GFN1-xTB (tight binding) gives SnSi<sub>3</sub> (tin silicide) in Fmm2, orthorhombic (+5.4% [100]/[001] shear strain) (remark: without LO-TO splitting) a maximum zone-center phonon frequency (no LO-TO splitting) of 473 cm-1. r2SCAN meta-GGA gives beta-N<sub>2</sub>SZr<sub>2</sub> (-3% axial strain in the [1-100] direction) (remark: without LO-TO splitting) a maximum zone-center phonon frequency (no LO-TO splitting) of 641 cm-1. PBE+D3(BJ) predicts that Li2InSb in P4/mmm (remark: without LO-TO splitting) has a maximum zone-center phonon frequency (no LO-TO splitting) of 294 cm-1. DFT-LDA gives CGe<sub>2</sub>Si<sub>2</sub>Zr in Imm2, orthorhombic (remark: without LO-TO splitting) a maximum zone-center phonon frequency (no LO-TO splitting) of 747 cm-1. DFT-LDA predicts that tetrataenite (FeNi) (+1.5% axial strain in the [001] direction) (remark: without LO-TO splitting) has a maximum zone-center phonon frequency (no LO-TO splitting) of 303 cm-1. GGA-PBE predicts that Al<sub>3</sub>AsPSb in Cm, monoclinic (remark: without LO-TO splitting) has a maximum zone-center phonon frequency (no LO-TO splitting) of 404 cm-1. PET-OMat-S (machine-learned potential) predicts that the Co-Cu-Ga compound CoCuGa<sub>6</sub> in P-6m2, hexagonal (remark: without LO-TO splitting) has a maximum zone-center phonon frequency (no LO-TO splitting) of 195 cm-1. In experiments on TiO2 (P42/mnm), the highest zone-centre phonon is 826 cm⁻¹ (rutile, Raman-active B2g mode). GGA-PBEsol gives rutile TiO2 in P42/mnm (remark: without LO-TO splitting) a maximum zone-center phonon frequency (no LO-TO splitting) of 794 cm-1. PET-OMAD-S (machine-learned potential) predicts that AlBN<sub>3</sub>Y in P3m1, trigonal (remark: without LO-TO splitting) has a maximum zone-center phonon frequency (no LO-TO splitting) of 1029 cm-1. In experiments on Si0.5Ge0.5 (diamond-type random alloy, Fd-3m), the highest zone-centre phonon is 490 cm⁻¹ (film, 300 K, Raman scattering). GFN1-xTB (tight binding) predicts that GeSi in I-4m2, tetragonal (remark: without LO-TO splitting) has a maximum zone-center phonon frequency (no LO-TO splitting) of 433 cm-1. In experiments on BaZrO3 (Pm-3m), the highest zone-centre phonon is 520 cm⁻¹ (cubic perovskite, ceramic, IR spectroscopy). GGA-PBEsol gives cubic BaZrO3 in Pm-3m (remark: without LO-TO splitting) a maximum zone-center phonon frequency (no LO-TO splitting) of 500 cm-1. vdW-DF2 gives beta-lithium nitride (remark: without LO-TO splitting) a maximum zone-center phonon frequency (no LO-TO splitting) of 604 cm-1.